Simulation summary

r²SCAN gives Tb2RhAl3 (R-3m) a room-temperature resistivity of 29.7 μΩ cm.
r²SCAN predicts that La3Mg2TaO9 (P2_1/c) (temperature: 300) has an isotopically pure average lattice thermal conductivity at 300 K (r2SCAN, BTE) of 2.76 W m⁻¹ K⁻¹, a 4-phonon to total scattering rate ratio for heat-carrying modes (phonon BTE, r2SCAN, 300 K) of 5.6 % and a phonon mean-free-path at a normalised accumulated thermal conductivity of 0.5 at 300 K (Peierls–Boltzmann equation, r²SCAN) of 47.6 nm.
r²SCAN predicts that Ho2Sn2O7 (Fd-3m) (remark: 4f moments left out) has a total magnetic moment per atom of 0.00 μB/atom.
r2SCAN+rVV10 gives In4Se3 (Pnnm) a modulus of rigidity (G) of 18 GPa and an elastic modulus (E) of 47 GPa. In experiments on it, the Young's modulus is 47 GPa (ultrasonic pulse-echo).
HSE06 gives Pr2MgGeO6 (P21/c) a V/N of 11.6 A^3/atom.
r²SCAN gives Cr6O11 (P-1) a largest atomic magnetic moment of 2.09 μ_B, a magnetization of 1.00 T and an E(lowest non-FM order) − E(FM) of 16 meV per magnetic atom.
r2SCAN+rVV10 gives the (100) surface of CdPo (F-43m) a surface energy σ of 0.34 J m-2.
HSE06 gives cubic antiperovskite Ca3BiN a κph(300 K) along a from HSE06 Boltzmann transport calculations of 5.24 W m⁻¹ K⁻¹, a HSE06-BTE κl ∥ b at 300 K of 5.24 W m⁻¹ K⁻¹, a κL,c (300 K, BTE, HSE06) of 5.24 W m⁻¹ K⁻¹, a cutoff MFP giving half of the total lattice thermal conductivity at 300 K by the BTE with the HSE06 hybrid functional of 11.2 nm, a directionally averaged lattice thermal conductivity κL of the isotopically pure crystal at 300 K from the HSE06 phonon BTE of 5.30 W m⁻¹ K⁻¹ and a 4-phonon scattering normalised by total scattering for heat-transporting modes at 300 K (phonon Boltzmann equation, HSE06 hybrid DFT) of 7.3 %.
r²SCAN gives the ZnInGaSe4 (101) surface (I-4) a surface energy σ of 0.55 J m-2.
r²SCAN predicts that CrB-type TaB has a V/N of 11.2 A^3/atom. In experiments on it, the volume is 11.21 Å³/atom (diffraction).
r²SCAN gives MnNi2As (Fm-3m) a V/N of 12.3 A^3/atom.
the bands' velocities (r2SCAN, with PBEsol's spin-orbit correction) gives Ti3W2MoB4 (Amm2) a plasma energy ħω_p calculated with r2SCAN, including any SOC shift of 3.86 eV.